{"compound": "Cd3Ir2Ag", "space_group": "P4/mmm", "method": "r2SCAN", "lowest zone-center optical phonon frequency (negative if imaginary) [1/cm]": 74.17}
{"compound": "BaHOBr", "space_group": "P63mc", "method": "PBEsol", "volume per atom [Å^3/atom]": 22.8}
{"compound": "Tl2PbI4", "space_group": "C2/m", "method": "AM05", "calculated E_gap [eV]": 2.03}
{"compound": "t-zirconium oxide", "system": "(100) biaxial strain, ε = -2%", "experimental value": "ZrO2 (tetragonal, P42/nmc): smallest direct gap 5.87 eV (film, nanostructure, 5 nm layers in Al2O3 nanolaminate, Al2O3 absorption subtracted, optical transmission and reflection)", "method": "r2SCAN", "calculated minimum vertical band gap [eV]": 4.566}
{"compound": "Sc6AlN7", "space_group": "Immm", "system": "-0.8% biaxial strain in the (001) plane", "method": "r2SCAN", "calculated E_gap [eV]": 0.48}
{"compound": "NbAu4", "space_group": "I4/m", "system": "uniaxially strained by -2.4% along [001]", "method": "HSE06", "lowest zone-center optical phonon frequency (negative if imaginary) [1/cm]": 81.21}
{"compound": "Pd3Pt5", "space_group": "Amm2", "method": "HSE06", "volume per atom [Å^3/atom]": 15.1}
{"compound": "CuAgIn", "space_group": "Cc", "method": "WC", "density of electronic states g(E) within roughly 0.4 eV on either side of the Fermi level [states/eV per atom]": 0.228}
{"compound": "Sc2Se", "space_group": "P63mc", "method": "r2SCAN+D3(BJ)-ATM", "volume per atom [Å^3/atom]": 22.3}
{"compound": "TiCu2Ga", "space_group": "P4/mmm", "method": "PBEsol", "enthalpy of formation [eV atom⁻¹]": -0.18}
{"compound": "LaCoSb2", "space_group": "P4/nmm", "method": "r2SCAN", "volume per atom [Å^3/atom]": 24.7}
{"compound": "hafnium germanate", "space_group": "I41/amd", "method": "r2SCAN", "lowest zone-center optical phonon frequency (negative if imaginary) [1/cm]": 115.1, "lattice thermal conductivity at room temperature, averaged over x, y and z [W m-1 K-1]": 13.32, "κL perpendicular to c at room temperature [W m-1 K-1]": 12.71, "c-axis lattice thermal conductivity at room temperature [W m-1 K-1]": 14.54, "mean phonon thermal conductivity κph at room temperature, excluding phonon-isotope scattering [W m-1 K-1]": 13.42}
{"compound": "Al3Ga2Sb2As3", "space_group": "Cm", "method": "HSE06", "minimum first-shell coordination distance d_min of Ga [Å]": 2.458, "maximum distance from Ga to its first-shell neighbors [Å]": 2.631}
{"compound": "Ta2W4Ti", "space_group": "R-3m", "method": "PBEsol+DMFT", "largest long-lived d-shell local moment in the paramagnetic state [Bohr magnetons]": 0.243, "largest instantaneous d-shell magnetic moment [Bohr magnetons]": 1.607, "mass enhancement m*/m": 1.067}
{"compound": "ordered Mg0.5Zn0.5Te", "space_group": "P-4m2", "system": "superlattice, 3/3 stacking", "method": "PBEsol", "lattice thermal conductivity at room temperature, averaged over x, y and z [W m-1 K-1]": 7.412, "κL perpendicular to c at room temperature [W m-1 K-1]": 8.211, "c-axis lattice thermal conductivity at room temperature [W m-1 K-1]": 5.815, "mean phonon thermal conductivity κph at room temperature, excluding phonon-isotope scattering [W m-1 K-1]": 7.617}
{"compound": "sodium pentasulfide", "space_group": "C2/m", "experimental value": "Na2S5 (Pnma): volume 23.19 Å³/atom (diffraction)", "method": "HSE06", "volume per atom [Å^3/atom]": 21.1}
{"compound": "Fr2Se2S", "space_group": "Cmc21", "method": "r2SCAN", "average nearest-neighbor distance for sulfur atoms [Å]": 2.245}
{"compound": "Ag4Au2TaNbSe3S5", "space_group": "Pm", "method": "PBEsol", "volume per atom [Å^3/atom]": 26.5}
{"compound": "Y3InN", "space_group": "Pm-3m", "method": "PBEsol", "remark": "without LO-TO splitting", "highest phonon wavenumber at q = 0 (without LO–TO splitting) [1/cm]": 418}
{"compound": "MgZrGa6", "space_group": "P4/mmm", "method": "PBEsol", "density of electronic states g(E) within roughly 0.2 eV on either side of the Fermi level [states/eV per atom]": 0.357, "shear modulus (VRH average) [GPa]": 37.49, "E_VRH [GPa]": 97.48, "single-crystal elastic constant C11 [GPa]": 135.5, "single-crystal elastic constant C12 [GPa]": 52.93, "single-crystal elastic constant C13 [GPa]": 54.01}
{"compound": "CsScCdCl6", "space_group": "P312", "method": "LDA", "shear modulus (VRH average) [GPa]": 6.11, "E_VRH [GPa]": 16.66, "single-crystal elastic constant C11 [GPa]": 35.42, "single-crystal elastic constant C12 [GPa]": 20.52, "single-crystal elastic constant C13 [GPa]": 17.14}
{"compound": "WC-type NbN", "space_group": "P-6m2", "system": "-3% biaxial strain in the (10-10) plane, other dimensions held", "method": "mBEEF", "density of electronic states g(E) within roughly 0.2 eV on either side of the Fermi level [states/eV per atom]": 0.106, "E_strain [meV per atom]": 56.82, "⟨σ∥⟩ (tension positive) [GPa]": -29.20}
{"compound": "Ruddlesden-Popper barium orthostannate", "system": "uniaxially strained by -0.5% along [001]", "method": "G0W0+BSE", "index of refraction at 589 nm (excitons included)": 2.079}
{"compound": "BeZn3Se4", "space_group": "Pm", "system": "+2.4% biaxial strain in the (010) plane", "method": "SevenNet-l3i5 (machine-learned potential)", "E_strain [meV per atom]": 8.574, "⟨σ∥⟩ (tension positive) [GPa]": 2.562}